Computed values

PBEsol+DMFT predicts that FePTe [#14] has a largest lasting moment of a d shell in the paramagnet of 0.037 μB and a largest instantaneous moment of a d shell of 1.574 μB.
MEAM (force field) predicts that Cr3Si-type PtV3 (ε_[110] = -0.75%, uniaxial) has an energy relative to the unstrained cell of 0.327 meV/atom and a uniaxial stress, positive in tension of -1.000 GPa.
r2SCAN+D3(BJ) gives Nb3S5Te [Cm] a lowest optical phonon at the zone centre (negative if imaginary) of 91.87 cm⁻¹.
PET-OMAD-S (machine-learned potential) gives Al3Ni5 [#65] (remark: without LO-TO splitting) a highest zone-center phonon of 400 cm-1.
DFT (PBEsol) predicts that CuH3Sr [#36] has a lowest optical phonon at the zone centre (negative if imaginary) of 99.21 cm⁻¹.
DFT (PBEsol) gives Ca2SSe2Zn [#36] a lowest optical phonon at the zone centre (negative if imaginary) of 65.32 cm⁻¹, a mean electronic relative permittivity of 5.025 and a long-wavelength refractive index (mean over directions) of 2.242.
DD-RSH-CAM predicts that zircon-type O4ScV has a calculated smallest direct gap of 5.571 eV. Experimentally, it has an optical gap of 3.49 eV (77 K, lowest band of the luminescence excitation spectrum).
r2SCAN meta-GGA predicts that NbPSiW [#44] has a volume of 15.5 Å³/atom.
DFT (PBEsol) predicts that Hg3Pb2Se5 [#160] (remark: without LO-TO splitting) has a highest zone-center phonon of 171 cm-1.
DFT-LDA predicts that AlFe2Pd2 [#166] (same cell size and shape as Fe2Co2Al) has a magnetic moment of 0.92 μB/atom.
DFT (PBEsol) predicts that SSe2TeZn4 [#8] has a longitudinal speed of sound in a polycrystal of 4.340 km/s, a transverse speed of sound in a polycrystal of 2.289 km/s and an elastic Debye temperature of 268.4 K.
r2SCAN meta-GGA predicts that AlGaN4Sc2 [#123] (at 4.5 GPa) has a volume of 10.1 Å³/atom.
optPBE-vdW gives Br2HK [#166] (same cell size and shape as KHCl2) a lowest optical phonon at the zone centre (negative if imaginary) of 75.59 cm⁻¹.
PET-OMat-S (machine-learned potential) predicts that Mg4S3Se2Zn [#160] (+1% biaxial strain parallel to (0001)) has an energy relative to the unstrained cell of 1.433 meV/atom and a mean in-plane stress, positive in tension of 0.953 GPa.
HSE06 hybrid DFT predicts that Rb2AuCl [Cmcm] has a lattice constant a of 4.783 Å, a lattice constant b of 26.32 Å, a lattice constant c of 4.832 Å, a density of 4.405 g/cm³ and a mean distance to the nearest neighbour of 3.199 Å.
HSE06 hybrid DFT gives CaCu2Sn2 [C2/m] a density of states within about 0.2 eV of the Fermi level of 0.280 states/eV per atom, a shear modulus (Hill average) of 31.07 GPa, a Young's modulus (Hill average) of 80.21 GPa, a Poisson's ratio (Hill average) of 0.291, a longitudinal speed of sound in a polycrystal of 4.100 km/s and a transverse speed of sound in a polycrystal of 2.228 km/s.
r2SCAN meta-GGA predicts that AgF6GaSn [#149] (remark: without LO-TO splitting) has a highest zone-center phonon of 512 cm-1.
MS-PBEl gives RbHS [Cmcm] (at 4.5 GPa) a calculated band gap of 4.08 eV.
HISS predicts that AlCuHg2S4 [#121] has a volume of 21.8 Å³/atom.
WC gives InIrSrTi [#216] (remark: doubtful: it includes the strain energy of another functional's geometry) a formation energy of -0.06 eV/atom.
r2SCAN+rVV10 gives Bi2GeTe4 [#166] (at 1.5 GPa) a lattice constant a of 4.294 Å, a lattice constant c of 41.08 Å, a density of 7.603 g/cm³, a mean distance to the nearest neighbour of 3.006 Å and a mean distance from the Te site to its first shell of neighbours of 3.078 Å. Measurements on Bi2GeTe4 (hexagonal, R-3m) at ambient pressure find a density of 7.54 g/cm³ (experimental density). Measurements on Bi2GeTe4 (trigonal, R-3m) at ambient pressure find a = 4.322 Å.
r2SCAN meta-GGA gives FrRb2H3 [P-3m1] a static dielectric constant of 8.6.
r2SCAN meta-GGA predicts that RbCdClBr2 [P21/m] (+1.5% biaxial strain in the (001) plane) has a volume of 33.1 Å³/atom.
HSE12 gives Al4AsP2Sb [#38] a calculated band gap of 1.27 eV.